double hexagonal close-packed La / rev-vdW-DF2 / polycrystalline shear modulus G: 17.5 GPa / Young's modulus (isotropic average): 43.3 GPa / Poisson's ratio of a randomly oriented polycrystal: 0.233 / C11: 52.7 GPa / C12: 19.2 GPa / C13: 10.4 GPa; vs experiment: shear modulus 14.9 GPa (dhcp), Young's modulus 38.4 GPa (hcp), Poisson's ratio 0.288 (derived from other measured elastic data)
beta-ThSi2 / RPBE / unit-cell edge length a: 4.152 angstrom / lattice parameter c: 4.180 angstrom; vs experiment: a = 4.136, c = 4.126 Å (AlB2 type, high-temperature phase)
3R-AgGaO2 / rev-vdW-DF2 / cell volume per atom: 12.2 Å3/atom; vs experiment: AgGaO2 (Pna21): volume 13.59 Å³/atom (293 K, diffraction)
demicheleite-(Cl) (BiSCl) in Pnma, on the r2SCAN+rVV10 structure / DFT-HSE06 / calculated energy gap: 2.57 eV; vs experiment: band gap 1.89 eV (experimental value quoted from Springer Materials)
B2 RuGa in Pm-3m / HSE06+D3 / magnetic moment: 0.11 μB/atom
Ag7PbP3S12 in P21/c / MS2 / formation energy: -0.20 eV/atom
Ag2WO4 in Pnn2, No. 34 / PBE0 / calculated energy gap: 4.08 eV; vs experiment: optical gap 3.22 eV (at an unstated temperature, on a commercial sample)
Tl2BiP2S7 in C2/c, No. 15 / vdW-DF2 / unit-cell edge length a: 24.111 angstrom / lattice parameter b: 6.958 angstrom / lattice parameter c: 19.341 angstrom / lattice parameter β: 120.49 deg
LiCaAlF6 (LiCAF) / rev-vdW-DF2 / formation energy: -3.72 eV/atom
EuTiO3 in Pm-3m / DFT (LDA) / formation energy: -3.55 eV/atom
PrPt in Pnma, No. 62 / LAK / cell volume per atom: 26.0 Å3/atom
B27 FeB / revTPSS / cell volume per atom: 7.7 Å3/atom; vs experiment: volume 8.23 Å³/atom (300 K, diffraction)
monticellite (CaMgSiO4) / r²SCAN0 / unit-cell edge length a: 11.054 angstrom / lattice parameter b: 6.334 angstrom / lattice parameter c: 4.788 angstrom; vs experiment: a = 11.105, b = 6.381, c = 4.821 Å (diffraction, on the paper's own axes)
ZnMoO4 in P-1 / DFT-HSE06 / calculated direct gap Eg^dir: 5.37 eV; vs experiment: optical gap 3.96 eV (roughly, as the cut-off of a 2 mm thickness, at an unstated temperature, by optical transmission, on a single crystal)
CdP4 in P21/c, No. 14 / r²SCAN+rVV10 / cell volume per atom: 20.4 Å3/atom; vs experiment: volume 20.67 Å³/atom (diffraction)
wurtzite ZnO in P63mc, No. 186 / B3LYP / calculated energy gap: 2.78 eV; vs experiment: band gap 3.4 eV (0 K)
LiSrAlF6 (LiSAF) / r²SCANh / calculated energy gap: 9.44 eV; vs experiment: optical gap 10.4 eV (optical absorption edge)
LaRu4Sb12 in Im-3, No. 204 / r²SCAN0 / unit-cell edge length a: 9.245 angstrom; vs experiment: a = 9.27 Å (X-ray diffraction)
α-Li2IrO3 in C2/m / r²SCAN0 / cell volume per atom: 9.0 Å3/atom
cubic perovskite TlMnCl3 in Pm-3m, No. 221 / rev-vdW-DF2 / formation energy: -1.21 eV/atom
skutterudite CoAs3 / revPBE / polycrystalline shear modulus G: 81.7 GPa / Young's modulus (isotropic average): 196 GPa / Poisson's ratio of a randomly oriented polycrystal: 0.199 / C11: 232 GPa / C12: 46.4 GPa / C13: 46.4 GPa
Mn3B4 in Immm, No. 71 / r²SCAN+rVV10 / cell volume per atom: 8.1 Å3/atom; vs experiment: volume 8.24 Å³/atom (diffraction)
SmBiW2O9 in Pnma, No. 62, geometry optimized with r2SCAN / DD-RSH-CAM (remark: 4f levels left out) / calculated energy gap: 5.36 eV
HgF in I4/mmm, No. 139 / optB88-vdW / cell volume per atom: 19.1 Å3/atom; vs experiment: volume 18.25 Å³/atom (diffraction)